Simulation summary

B2 TiCu (Pm-3m), in the unit cell of TiRu; TPSS; net moment 0.45 μB/atom
AlBNP (Pmm2), +2.4% [001] uniaxial strain, lateral dimensions fixed; OFR2; density of states within about 0.2 eV of the Fermi level 0.181 states/eV per atom; mean Fermi velocity 7.852 10⁵ m/s; energy relative to the unstrained cell 5.003 meV/atom; uniaxial stress, positive in tension 6.085 GPa
Rb4BeAs2 (R-3m), in the unit cell of Cs4BeAs2; DFT (r2SCAN); lowest optical phonon at the zone centre (negative if imaginary) 31.40 cm⁻¹
V2MoAu (P4/nmm); DFT (PBEsol); lowest optical phonon at the zone centre (negative if imaginary) 61.36 cm⁻¹; resistivity from phonons at 300 K (in the basal plane) 25.57 μΩ cm; resistivity from phonons at 300 K (along c) 23.15 μΩ cm; electron-phonon coupling constant λ 0.315; electrons' mean free path at 300 K 7.643 nm
27R-silicon carbide, +0.8% (0001) biaxial strain; MACE-MPA-0+D3(BJ) (machine-learned potential); volume 10.5 Å³/atom; vs lab value: unstrained SiC (27-layer polytype, R3m): volume = 10.34 Å³/atom (diffraction)
lutetium pyrosilicate (P2_1/c); DFT (PBEsol); volume 12.4 Å³/atom; vs lab value: Lu2Si2O7 (C2/m): volume = 12.51 Å³/atom (293 K, diffraction)
Hf2WC3 (P-3m1); PET-OMat-S (machine-learned potential); bulk modulus 273 GPa
PbFCl-type LaSeF (P4/nmm); DFT (LDA); elastic Debye temperature 322.8 K
In2BaCl2Br2 (C2/m); rVV10; mean electron mass 0.51 m_e
L12 Pt3In; PET-OMAD-S (machine-learned potential) (remark: without LO-TO splitting); top optical phonon 184 cm-1
Sr4TeS3 (Pm-3m); DFT (LDA); mean electron mass 0.39 m_e
RbKBaSrCl6 (R3); DFT (r2SCAN); mean electron mass 0.47 m_e
Al4GeHfO10 (Amm2); r2SCAN+D3(BJ); mean electron mass 0.53 m_e
AlInGaBSbAs3 (Pm); PET-MAD-S 1.6 (machine-learned potential); energy of formation -0.18 eV/atom
Hf4TiS6Se4 (P3m1); r2SCAN+D3(BJ) (remark: doubtful); mean electron mass 1.11 m_e
stannite-type copper zinc silicon selenide; PET-OMat-S (machine-learned potential); energy of formation -0.40 eV/atom
ScRh2NiB (P4/mmm); DFT (LDA); volume 12.5 Å³/atom
Na2InAlS4 (I-4); DFT (r2SCAN); hole mass (harmonic mean over directions) 0.816 m_e; highest zone-centre vibration of the computed cell 443.7 cm⁻¹
Pt3O8 (R-3); DFT (r2SCAN); density of states within about 0.4 eV of the Fermi level 0.595 states/eV per atom
Mg2PtCu (Cmmm), in the unit cell of Mg2PtPd; DFT (r2SCAN) (remark: doubtful); mean Fermi velocity 8.698 10⁵ m/s
VCu (Cmmm); r2SCAN+SOC; density of states within about 0.2 eV of the Fermi level 1.057 states/eV per atom; mean Fermi velocity 2.803 10⁵ m/s
CaTi2Ir2 (I4/mmm); PET-OMat-S (machine-learned potential); lowest optical phonon at the zone centre (negative if imaginary) 108.1 cm⁻¹
InAl3AsSb3 (Amm2); r2SCAN+D3(BJ); computed band gap 0.77 eV
Mg5ZnTe6 (P-31m); PBEsol+SOC; volume 25.4 Å³/atom